crystal; symmetry; system; method; remark; result; experimental value
TaNbC2; #5; -; PET-OMat-S (machine-learned potential); -; "Voigt–Reuss–Hill shear modulus 124.2 GPa; VRH Young's modulus 320.2 GPa; frequency of the highest optical mode at Γ in the computed cell 750.5 1/cm; VRH Poisson's ratio 0.289; polycrystalline longitudinal sound velocity 6.460 km s⁻¹; transverse elastic wave velocity in the polycrystal 3.519 km s⁻¹"; -
HfZrSn3S5Se5; P3m1; -; PBE+D3(BJ); -; volume 23.6 A^3/atom; -
Ba2CuO3; Immm; (001) surface, 6.5 Å film; PBEsol+U; doubtful; density of electronic states g(E) within roughly 0.2 eV on either side of the Fermi level 0.117 states/eV per atom; -
HfWO4; #65; -; DFT (PBE); doubtful: it includes the strain energy of another functional's geometry; formation energy per atom -2.50 eV per atom; -
ZrTi3Mo4Si8; #5; -; DFT (PBEsol); -; "unit-cell parameter a 5.909 Å; b 10.26 Å; c lattice constant 8.431 Å"; -
TiSnS2Se2; C2/m; sheet, 1 layer; PBE+D3(BJ); -; work function Φ 5.84 eV; -
Ga5AlAs6; #156; Zn-for-Ga substitution (ZnGa) (site 3 of 5), substitution level 1/20; DFT (PBEsol); doubtful; "net spin magnetic moment per cell 0.273 Bohr magnetons; maximum atom-resolved spin moment 0.017 Bohr magnetons"; -
MoReS2Te2(110) surface; #44; film thickness 10.0 Å; RPBE; doubtful: it includes the strain energy of another functional's geometry; surface energy 0.32 J/m^2; -
hcp Pd; #194; -; DFT (PBE); -; volume 15.4 A^3/atom; Pd (Fm-3m): volume 14.71 Å³/atom (diffraction)
PbSi2Ge3(11-20) surface; #156; film thickness 8.3 Å; DFT (PBE); -; "average nearest-neighbor distance 2.478 Å; slab thickness between the outermost nuclei 7.694 Å; shortest interatomic distance 2.386 Å"; -
CdMnS2; #160; -; DFT (PBE); not the ground state; maximum atom-resolved spin moment 4.327 Bohr magnetons; -
Li2Mn3NbO8; #12; Mg-for-Mn substitution (MgMn) (site 2 of 2), substitution level 1/6; hybrid DFT (HSE06); -; "calculated width of the largest electronic gap close to EF 0.846 eV; calculated HOMO-LUMO energy gap ΔEHL 0.199 eV; net spin magnetic moment per cell 13 Bohr magnetons; maximum atom-resolved spin moment 3.743 Bohr magnetons"; -